[SOGGA] Fe3Ni (Immm): volume = 11.0 Å³/atom
[PET-OMat-S (machine-learned potential)] niobium palladium silicide (Nb3Pd4Si4) (Immm): volume = 15.5 Å³/atom
[r2SCAN] NbRu3O8 (C2/m): volume = 10.8 Å³/atom
[r2SCAN] Bi2SbS4 (Imma), under uniaxial strain of -1% in the [100] direction: volume = 26.6 Å³/atom
[PET-OMAD-S (machine-learned potential)] Ge7Si2C3 (P3m1): volume = 16.2 Å³/atom
[r2SCAN] lanthanum indium germanide (La3In4Ge2) (C2/m), biaxially strained by +3% in the (001) plane: volume = 29.4 Å³/atom
[rev-vdW-DF2] magnesium oxide (MgO): volume = 9.4 Å³/atom [measured: volume 9.33 Å³/atom (diffraction)]
[PBEsol] Ag3InGa2Se6 (C2/m), +3% uniaxial strain along [100]: volume = 20.5 Å³/atom